DFT-HSE06 predicts that Ir2CuAl (space group No. 99) has a calculated bandgap energy of 0.00 eV.

DFT-r2SCAN gives VRuP (space group No. 216) (keeping the VRuAs lattice) a calculated bandgap energy of 0.45 eV.

HLE17 gives Cd5Se3Te2 (space group No. 44) (+1.6% isotropic strain within the (010) plane) a calculated bandgap energy of 1.24 eV. As measured, CdSe0.6Te0.4 (hexagonal, P63mc) has a band gap of 1.55 eV (film, optical absorption).

DFT (LDA) predicts that Pd2GeSi (space group Pmc21) (on the lattice of Ni2GeSi) has a calculated bandgap energy of 0.00 eV.

DFT-r2SCAN predicts that GaAl2Sb3 (space group No. 156) (P = 8 GPa) has a calculated bandgap energy of 1.19 eV.

DFT-r2SCAN gives SrTaNO2 (space group No. 99) (keeping the BaTaNO2 lattice) (remark: doubtful: two programs disagree under PBEsol) a calculated bandgap energy of 1.84 eV. In the lab, unstrained SrTaNO2 (I4/mcm) shows an optical gap of 2.1 eV (powder, diffuse reflectance onset).

HSE12s+SOC predicts that NiTe (space group No. 166) (uniaxial strain ε = +2% along [1-100]) has a calculated bandgap energy of 0.00 eV.

DFT-HSE06 gives HfSnPt2Se8 (space group No. 10) a calculated bandgap energy of 0.85 eV.

B1WC gives Ba2AgAs (space group No. 166) a calculated bandgap energy of 1.33 eV.

MS0 gives Na2PdH6 (space group No. 225) (uniaxial strain ε = +1% along [001]) a calculated bandgap energy of 3.54 eV.

DFT-HSE06 gives YZnPO (space group No. 166) a calculated bandgap energy of 2.07 eV.

WC gives D022 TaNi3 (space group I4/mmm) (-3.6% biaxial strain in the (001) plane) a calculated bandgap energy of 0.00 eV.

DFT-HSE06 predicts that TiVO4 (space group No. 30) (remark: doubtful) has a calculated bandgap energy of 1.75 eV.

r²SCAN+rVV10 predicts that Co2ZrGe2 (space group No. 139) (+1.6% isotropic strain within the (110) plane) has a calculated bandgap energy of 0.00 eV.

DFT-HSE06 predicts that MgMoO4 (space group No. 63) has a calculated bandgap energy of 5.38 eV. Measurements on MgMoO4 (C2/m) find an optical gap of 4.97 eV (the energy at which the edge's Urbach tails converge, from 100 to 500 K, by optical absorption, on a single crystal).

optB88-vdW gives Au2HgGeS2Te2 (space group No. 5) a calculated bandgap energy of 0.80 eV.

DFT-PBEsol gives In4BP3Sb2 (space group No. 8) a calculated bandgap energy of 0.00 eV.

DFT-HSE06 predicts that Zr3CoNi2Ga3 (space group P-62m) (on the lattice of Zr3CoNi2Al3) has a calculated bandgap energy of 0.00 eV.

DFT-PBEsol predicts that LuCuAl (space group No. 186) (keeping the LuCuSn lattice) has a calculated bandgap energy of 0.00 eV.

DFT-PBEsol predicts that NaCuC2 (space group No. 123) has a calculated bandgap energy of 0.91 eV.

DFT-HSE06 predicts that Cd3Hg2SeTe4 (space group No. 160) has a calculated bandgap energy of 0.62 eV.

WC predicts that Nb5Ir (space group Cmmm) (on the lattice of V5Ir) has a calculated bandgap energy of 0.00 eV.

r²SCAN0 predicts that ZnGa2STe2Se (space group P1) has a calculated bandgap energy of 2.62 eV.

HSEsol gives Ca2MgPd2 (space group No. 71) (+1.6% isotropic strain within the (001) plane) a calculated bandgap energy of 0.00 eV.